Computed values

| Compound | Space group | Case | Functional | Volume [Å^3/atom] | measured |
|---|---|---|---|---|---|
| α-Fe2O3 | R-3c | spins alternating (10-10) planes | vdW-DF-cx | 9.8 | Fe2O3 (R-3c): volume 10.04 Å³/atom (diffraction) |
| indite (FeIn2S4) | - | AFM, alternating (001) planes | DFT (PBEsol) | 20.6 | - |
| Co3 Fe4 Pt1 | Im-3m | - | PET-OMat-S (machine-learned potential) | 12.3 | - |
| Bi1 O6 Sr2 Ta1 | I4/m | - | DFT (PBE) | 15.2 | - |
| ordered InAs0.5P0.5 | P3m1 | under biaxial strain of -1% in the (0001) plane | DFT (PBEsol) | 26.4 | - |
| Al3 S1 Se2 | Cm | - | PET-OMAD-S+D3(BJ) (machine-learned potential) | 22.3 | - |
| Ag1 Cu2 Ge1 | Pm | [010] axis strained uniaxially by -3% | PET-OMAD-S (machine-learned potential) | 13.9 | - |
| C4 Hf1 Si3 | P3m1 | - | GFN1-xTB (tight binding) | 12.5 | - |
| ordered Ru2As0.5P0.5 | P4mm | - | PET-OMat-S (machine-learned potential) | 14.3 | - |
| BiSb5Te9 | Cm | +2.4% biaxial strain in the (001) plane | PBE+D3(BJ) | 32.5 | - |
| Se3 Ta1 Te1 W1 | P3m1 | - | r²SCAN+rVV10 | 22.8 | - |
| In5GaP6 | Pm | -4.5% uniaxial strain along [010] | DFT-LDA | 23.4 | - |